crystal	symmetry	system	observed	functional	remark	result
Ti-Ru-Pt-Al compound Ti2Ru4PtAl3	Cm	Zn on the Al site (next to 3 Al, 8 Ru and 3 Ti), 1 of 9 replaced	-	PBEsol	doubtful: it relaxed to a cell whose proportions differ from the given one's by over 8%	density of electronic states g(E) within roughly 0.4 eV on either side of the Fermi level 0.427 states/eV per atom
Fe-Co-Pt compound Fe5CoPt2	I4/mmm	-	-	PBEsol	-	density of electronic states g(E) within roughly 0.4 eV on either side of the Fermi level 1.170 states/eV per atom; near-E_F spin polarization -26.55 %; largest atomic spin magnetic moment 2.636 μ_B
Rh-Pt compound RhPt4	R-3m	-	-	SCAN+rVV10	-	density of electronic states g(E) within roughly 0.4 eV on either side of the Fermi level 1.468 states/eV per atom
Ca2MnNi4As3	P-4m2	neutral H interstitial, 30-atom cell	-	r²SCAN	not the ground state	density of electronic states g(E) within roughly 0.4 eV on either side of the Fermi level 0.582 states/eV per atom; near-E_F spin polarization 4.82 %; total magnetic moment per cell 11.84 μ_B; largest atomic spin magnetic moment 3.879 μ_B
Sc2Pd5Al	Pbam	-	-	OFR2	-	density of electronic states g(E) within roughly 0.4 eV on either side of the Fermi level 0.522 states/eV per atom
La-Y-Ag-Zn compound LaYAgZn	P4mm	-	-	HSE06	-	density of electronic states g(E) within roughly 0.4 eV on either side of the Fermi level 0.714 states/eV per atom
copper molybdenum oxide Cu3Mo2O9	P-1	-	Cu3Mo2O9 (monoclinic P2_1/m, P21/m): ordered moment 0.74 μB (for Cu, 1.6 K, neutron powder diffraction)	PBEsol	doubtful: the cells may be in different spin or electronic states, so their differences needn't come from the stated change	density of electronic states g(E) within roughly 0.4 eV on either side of the Fermi level 0.226 states/eV per atom; near-E_F spin polarization -10.40 %; largest atomic spin magnetic moment 0.502 μ_B
Ti-In-Ga compound Ti5InGa2	I4/mcm	-	-	LDA	-	density of electronic states g(E) within roughly 0.4 eV on either side of the Fermi level 1.311 states/eV per atom